Calculated properties

- W2SnS5Te (Cm): r2SCAN+D3(BJ) energy of formation -0.50 eV/atom
- Zn2CdO3 (Cmc21): PBEsol energy of formation -1.32 eV/atom
- Sc3InAl2N6 (Amm2): r²SCAN energy of formation -1.45 eV/atom
- In₄Al₂P₃As₃ (P3m1): optB88-vdW (remark: doubtful: it includes the strain energy of another functional's geometry) energy of formation -0.33 eV/atom
- Ni₂Cu₂InSn (P6̄m2): SOGGA energy of formation -0.11 eV/atom
- Zr₄Mg (C2/m): LDA (remark: doubtful: it includes the strain energy of another functional's geometry) energy of formation 0.08 eV/atom
- In₃TiSn₂O₆ (C2/c): vdW-DF2 (remark: doubtful: it includes the strain energy of another functional's geometry) energy of formation -1.39 eV/atom
- RbK₄CuAs₂ (R3̄m): HSE06 energy of formation -0.39 eV/atom
- Sb2Ga2Se3Te3 (P2/m): optB88-vdW (remark: doubtful: it includes the strain energy of another functional's geometry) energy of formation -0.19 eV/atom
- Ti2Ag2CoCuAl2 (P-4m2): HSE06 (remark: doubtful) energy of formation -0.21 eV/atom
- Hf₂SnSe₆ (P3̄1m): r2SCAN+rVV10 energy of formation -1.13 eV/atom
- AgSn₂Sb (R3̄m): MACE-MPA-0 (machine-learned potential) energy of formation 0.07 eV/atom
- Hf₄WC₂N₃ (I4mm): HSE06 (remark: doubtful: it includes the strain energy of another functional's geometry) energy of formation -1.22 eV/atom
- TiNiPtAl (F4̄3m): SOGGA11 energy of formation -0.85 eV/atom
- Ca₂Mg₅Si₃ (P4mm): r²SCAN energy of formation -0.28 eV/atom
- K₂CaTa₂O₇ (I4/mmm): r²SCAN energy of formation -2.97 eV/atom
- ZrPtSn₂S₈ (C2/m): SCAN (remark: doubtful: it includes the strain energy of another functional's geometry) energy of formation -0.76 eV/atom
- HgFe (P4/mmm): WC (remark: not the ground state) energy of formation 0.52 eV/atom
- MgCdSn2O4 (Cmmm): r²SCAN energy of formation -1.31 eV/atom
- CsFe₂P₂ (I4/mmm): PBEsol energy of formation -0.58 eV/atom
- Hf6CoSe2 (P-62m): OFR2 energy of formation -0.66 eV/atom
- V₃Cr₄Si (Pmmm): LDA (remark: doubtful: it includes the strain energy of another functional's geometry) energy of formation -0.15 eV/atom
- CdSb₂O₆ (P3̄1m): MACE-MPA-0 (machine-learned potential) energy of formation -1.56 eV/atom
- Ir₃Te₂ (R32): PBEsol energy of formation 0.22 eV/atom
- TiCoGe (Pnma): PBEsol energy of formation -0.68 eV/atom
- Ti₃AsO₂ (P3̄m1): r2SCAN+rVV10 energy of formation -1.92 eV/atom
- Zn2CdSnO4 (Imm2): r²SCAN energy of formation -1.18 eV/atom
- CaLa₅S₈ (I4̄): TM energy of formation -2.34 eV/atom
- PdIn (C2/m): MS2 (remark: doubtful: it includes the strain energy of another functional's geometry) energy of formation -0.55 eV/atom; vs experiment: PdIn (Pm-3m): formation enthalpy -122.8 kJ/mol (powder, 320 K, liquid-tin solution calorimetry)
- EuNiGa₆ (P4/mmm): PBEsol energy of formation -0.46 eV/atom
- C₁₀H₇Sb₃ (P1̄): LDA (remark: doubtful: it includes the strain energy of another functional's geometry) energy of formation 0.40 eV/atom
- UCu₂Ge₂ (P4/nmm): PBEsol energy of formation -0.14 eV/atom